Calculated properties

## Li2TaNbO6 (C2/m), +1.2% uniaxial strain along [100]
PBEsol results
remark: doubtful
electron effective mass: 3.71 electron masses

## HfGeSi₂N₄O₂ (#1), lattice parameters set to TiGeSi₂N₄O₂ values
PBE results
mean distance to the nearest neighbour: 1.717 Å
mean distance from the Hf site to its 4 nearest neighbours: 2.013 Å

## HfZr₂S₆ (#164)
PBEsol results
density: 5.566 g/cm³
mean distance to the nearest neighbour: 2.531 Å
lattice constant a: 4.691 Å
lattice constant c: 8.661 Å
mean distance from the S site to its 4 nearest neighbours: 2.682 Å

## zinc-blende AlP (F-43m)
LDA results
electron effective mass: 0.32 electron masses

## ordered CdS₀.₈Te₀.₂ (#160), +1.5% strain applied along the [0001] axis
PBEsol results
mean transverse strain: -0.465 %

## tellurium-I, +2% strain applied along the [11̄00] axis
PBE+D3(BJ) results
energy relative to the unstrained cell: 1.260 meV/atom
uniaxial stress, positive in tension: 0.607 GPa

## W3Mo (R-3m)
PBEsol results
density: 17.19 g/cm³
mean distance to the nearest neighbour: 2.727 Å
lattice constant a: 8.902 Å
lattice constant c: 2.734 Å
mean distance from the Mo site to its 8 nearest neighbours: 2.728 Å

## D03 Ni₃Sb
PET-OMat-S (machine-learned potential) results
remark: without LO-TO splitting
highest zone-center phonon: 225 cm⁻¹

## ZrCrN₂ (#164), lattice parameters set to ZrMoN₂ values
PBEsol results
magnetic moment: 0.48 μB per atom

## TiHfCN (#160), +0.5% strain applied along the [112̄0] axis
PET-MAD-S 1.6 (machine-learned potential) results
volume: 11.0 Å³ per atom

## Mg₂ZrTiO₆ (#87)
HSE06 results
calculated band gap: 4.01 eV

## ZrWMnOs (I-4m2)
LDA results
calculated band gap: 0.00 eV

## Cr2O3 (R-3c), at 10 GPa
SCAN results
magnetic moment: 0.00 μB per atom

## Ga₃PSb₂ (#44)
r2SCAN results
volume: 25.7 Å³ per atom

## K2Ag2SeTe (P4mm)
r2SCAN results
volume: 28.2 Å³ per atom

## BaCoHfO₄ (#107)
LDA results
remark: doubtful: it includes the strain energy of another functional's geometry
formation energy: -2.77 eV per atom

## LaPd2Si2 (I4/mmm), +0.75% biaxial strain in the (001) plane
CHGNet 0.3.0 (machine-learned potential) results
volume: 18.6 Å³ per atom

## RbAlPBr (#9)
PBEsol results
volume: 31.2 Å³ per atom

## MoCu₅ (#182)
PBE results
remark: doubtful: the average over energy may be far from the value at the Fermi level itself, and can even change the other way
density of states within about 0.4 eV of the Fermi level: 0.782 states/eV per atom

## rock-salt calcium selenide
PBE results
calculated band gap: 2.08 eV
experiment: band gap 3.85 eV (NaCl structure, 2 K, indirect, X-Gamma)

## cubic Laves phase CaAl₂
PBEsol results
lattice constant a: 7.943 Å
density: 2.493 g/cm³
mean distance to the nearest neighbour: 2.970 Å
shortest distance from Ca to its first shell of neighbours: 3.293 Å
longest distance from Ca to its first shell of neighbours: 3.440 Å
experiment: a = 8.04 Å (C15 (Cu2Mg type), diffraction), density 2.405 g/cm³ (X-ray density)

## ordered Ga₀.₇₅Al₀.₂₅N (#215), +1% strain applied along the [111] axis
PBEsol results
lowest optical phonon at the zone centre (negative if imaginary): 188.6 cm⁻¹
mean electronic relative permittivity: 5.546
long-wavelength refractive index (mean over directions): 2.355
birefringence (extraordinary less ordinary index): 0.016

## Ga₄B₃P₇ (#8)
PBE results
remark: doubtful
hole mass (harmonic mean over directions): 0.265 m_e

## NiFe (R-3m), +1% biaxial strain in the (0001) plane
r2SCAN results
density of states within about 0.2 eV of the Fermi level: 0.881 states/eV per atom
mean Fermi velocity: 3.709 10⁵ m/s
spin polarisation near the Fermi level: -70.18 %
largest spin moment on one atom: 2.850 μB
experiment: unstrained NiFe (alloy, Fm-3m): ordered moment 2.6 μB (for Fe, neutron diffuse scattering)

## manganese telluride (#194), [112̄0], [0001] shear strain component = +6.75%
PBE results
remark: doubtful
density of states within about 0.2 eV of the Fermi level: 0.220 states/eV per atom

## MnP-type nickel monosilicide (#62), pressurized to 5 GPa
PBE+rVV10L results
calculated band gap: 0.00 eV
experiment: NiSi (Pnma) at ambient pressure: band gap 0 eV (metallic, no gap)

## DyPtBi (F-43m), -1.5% biaxial strain in the (001) plane
PBE results
density: 12.24 g/cm³
mean distance to the nearest neighbour: 2.923 Å
shortest distance from Dy to its first shell of neighbours: 2.923 Å
longest distance from Dy to its first shell of neighbours: 2.923 Å
strain normal to the (001) plane: 1.667 %

## rock-salt indium arsenide, -0.8% strain applied along the [110] axis
GFN1-xTB (tight binding) results
energy relative to the unstrained cell: -0.094 meV/atom
uniaxial stress, positive in tension: 0.092 GPa

## Tb₄FeGa₆Ge₆ (#229)
PBE results
formation energy: -0.48 eV per atom

## ZnMnS₂ (#160), lattice parameters set to CdMnS₂ values
PBEsol results
mean distance to the nearest neighbour: 2.432 Å
mean distance from the Zn site to its 4 nearest neighbours: 2.443 Å

## GeSiCSn (P3m1)
PET-OMAD-S (machine-learned potential) results
volume: 18.3 Å³ per atom

## Ga3AsSb2 (P3m1), +1.2% uniaxial strain along [1-100]
PBEsol results
lattice constant a: 4.257 Å
lattice constant c: 10.32 Å
density: 5.456 g/cm³
mean distance to the nearest neighbour: 2.550 Å
shortest distance from Sb to its first shell of neighbours: 2.614 Å
longest distance from Sb to its first shell of neighbours: 2.653 Å